DFT results

[r²SCAN+rVV10] h-boron nitride: density = 2.33 g/cm³, energy above competing phases = -1249 meV/atom, cohesive energy = 6.96 eV/atom; vs experiment: density = 2.25 g/cm³ (hexagonal, theoretical), cohesive energy = 6.6 eV per atom (hexagonal)
[r2SCAN meta-GGA] tychite (Na6Mg2(CO3)4(SO4)): net magnetic moment = 0.00 μB/atom
[PBEsol, harmonic] RhPtSn in Pnma, element: Sn: lowest optical phonon at Γ (negative if imaginary) by PBEsol = 50 cm⁻¹, highest phonon at Γ without the LO shift by PBEsol = 216 cm⁻¹, lowest phonon among the waves that double the cell (negative if imaginary) by PBEsol = 29 cm⁻¹, most imaginary phonon (negative, or 0 if there is none) by PBEsol = 0 cm⁻¹, top of the phonon spectrum by PBEsol = 217 cm⁻¹, mean phonon frequency by PBEsol = 127 cm⁻¹
[r2SCAN meta-GGA] La7CoI12 in P-1, No. 2: density = 4.98 g/cm³, energy above competing phases = 1 meV/atom, cohesive energy = 3.89 eV/atom
[r²SCAN+rVV10] RbReO2Cl4 in Cm, no spin: calculated least direct gap = 1.66 eV
[r²SCAN+rVV10] RbMo2SbO8 in C2/c, No. 15: volume = 13.7 Å³/atom
[vdW-DF-cx] 3R-TaS2 in R3m: density = 7.14 g/cm³, states at Fermi level = 0.77 per eV per atom; vs experiment: TaS2 (hexagonal): density = 6.86 g/cm³ (298 K)
[r2SCAN meta-GGA] KZn(SO4)Cl in P-1: formation energy = -1.75 eV/atom
[HSE06 hybrid DFT] BiI3 in C2/m: calculated least direct gap = 2.59 eV; vs experiment: BiI3 (R-3): smallest direct gap = 1.96 eV (single crystal, spectroscopic ellipsometry)
[crystal optics for second-harmonic generation (r²SCAN's bands, shifted to HSE06's gap)] RbTaO2(OH)2 in P31m, wavelength: 1064: walk-off of the best phase-matched direction at 1064 nm = 2.0 degrees, birefringence at 1064 nm = 0.061, shortest phase-matched harmonic = 381 nm
[r2SCAN meta-GGA] BaIn2H2 in P-3m1, No. 164: density = 5.73 g/cm³, energy above competing phases = -43 meV/atom, cohesive energy = 2.79 eV/atom, states at Fermi level = 0.04 per eV per atom
[HSE06 hybrid DFT] KNaB2C2N2H6 in P-3m1, No. 164: calculated least direct gap = 7.20 eV, density = 1.21 g/cm³
[r2SCAN meta-GGA] SrCuSF in P4/nmm, No. 129: net magnetic moment = 0.00 μB/atom
[self-consistent phonons (a learned potential corrected by PBEsol, on DFT's structure as the potential relaxed it when warm)] Na2LiPr3Cl12 in P3, No. 143, temperature: 300: lowest static frequency in the superlattice at 300 K by SCPH in a potential corrected to PBEsol = 26 cm⁻¹, static frequency of the softest mode that doubles the cell at 300 K by SCPH in a potential corrected to PBEsol = 26 cm⁻¹, static frequency of the lowest optical mode at Γ at 300 K by SCPH in a potential corrected to PBEsol = 39 cm⁻¹, static frequency of the lowest optical mode at Γ, if it's polar, at 300 K by SCPH in a potential corrected to PBEsol = 39 cm⁻¹, anharmonicity σ, with zero-point motion, at 300 K by SCPH in a potential corrected to PBEsol = 0.38, vibrational free energy at 300 K by SCPH in a potential corrected to PBEsol = -29.4 meV per atom
[HSE06, on the structure from r²SCAN] Ba[BO(OH)2]2 in C2/m, No. 12: electronic permittivity in HSE06 = 2.41
[r²SCAN+rVV10] NaCaSb in P4/nmm, No. 129: formation energy = -0.94 eV/atom
[HSE06 hybrid DFT] PtSiS in Pmn21, No. 31: calculated band gap = 1.08 eV